LaFe3CoSb12 (R-3, rhombohedral), temperature: 300 by Boltzmann equation in r²SCAN → r²SCAN-calculated mean κph at 300 K 3.76 W/m·K, minimum over directions of the lattice thermal conductivity κl at 300 K from r2SCAN Boltzmann transport 3.70 W/m·K, κL anisotropy (max/min) at 300 K from the r²SCAN phonon BTE 1.05, r2SCAN Boltzmann-equation mean phonon linewidth relative to frequency at 300 K 0.80 %, relative coherence contribution to the lattice thermal conductivity at 300 K (BTE, r2SCAN) 5.00 % [experimental value: LaFe3CoSb12 (filled skutterudite, Im-3): thermal conductivity 1.6 W/(m K) (298 K)]
SiPF7 (P213, cubic), element: P by BSE on r²SCAN → E_CBM − E_peak for the first P K-edge XANES peak (BSE) 7.2 eV, X-ray linear dichroism (XLD) at the phosphorus K edge 0.00 Mb
CdIr2Se4 (Fd-3m) by r2SCAN → shear modulus G 37 GPa, E-modulus 98.8 GPa
Ag2GeTe2Se (Cmc21, orthorhombic) by HSE06 → calculated minimum direct band gap 0.71 eV
Ca4SiN4 (P-43m, cubic) by PBEsol → net magnetic moment μ 0.00 μ_B/atom
Pb7GeTe8 (Fm-3m, cubic) by r²SCAN+rVV10 → cell volume per atom 33.4 Å³/atom
SrFeP2O7 (P21/c, monoclinic) by HSE06, on the structure from r²SCAN+U → high-frequency dielectric constant ε∞ 2.72
CuBe3AlO5 (R3m, rhombohedral), temperature: 300 by r2SCAN → r2SCAN Boltzmann-transport lattice thermal conductivity κl along the best-conducting direction at 300 K 112.52 W/m·K, isotropic average of the lattice thermal conductivity tensor at 300 K without isotopic disorder (phonon Boltzmann equation, r2SCAN meta-GGA) 87.53 W/m·K, 4ph scattering rate Γ_4ph normalised by the total rate for heat-carrying modes at 300 K (BTE with r2SCAN force constants) 4.7 %, phonon mean free path at 50% cumulative lattice thermal conductivity at 300 K (BTE, r2SCAN) 49.4 nm, aa component of the lattice thermal conductivity tensor at 300 K (BTE with r2SCAN force constants) 112.52 W/m·K, κ_lat,b (300 K, BTE, r2SCAN) 112.52 W/m·K
LiBe3NOF8 (R3, rhombohedral) by r²SCAN+D3 → calculated band-gap energy 3.27 eV
Pt13As2S24 (C2/m) by r2SCAN → cell volume per atom 20.3 Å³/atom
ordered GeTe0.75Se0.25 (R3m, rhombohedral) by r²SCAN+rVV10 → cell volume per atom 27.2 Å³/atom
ZnV4O11(1 0 0) slab (C2/m, monoclinic) by r2SCAN → surface energy per unit area 0.30 J m-2
W5B4C (P-4m2) by r2SCAN → 58.4 nm reflectivity calculated with time-dependent DFT 42.5 %, 30.4 nm reflectivity calculated with time-dependent DFT 0.29 %, TDDFT absorption depth at 58.4 nm 5.5 nm, TDDFT absorption depth at 30.4 nm 22.5 nm
Lu2O3 (C2/m, monoclinic) by PBE0 → cell volume per atom 14.1 Å³/atom [experimental value: Lu2O3 (I213): volume 14.02 Å³/atom (diffraction)]
TaNb2Sn (P42/mmc, tetragonal) by r2SCAN → ρ_calc 10.83 g/cm³, energy above the lowest-energy combination of other phases -2 meV per atom, cohesive energy 6.20 eV per atom, DOS at the Fermi level 1.07 per eV per atom
Ag2MgSnSe4 (Pc, monoclinic), temperature: 300, bands: hse06, carriers: holes, doping: 19 by phonons at Γ and the response to a field (r²SCAN) → static relative permittivity supplied to AMSET 9.4, effective energy of the polar optical phonons 23 meV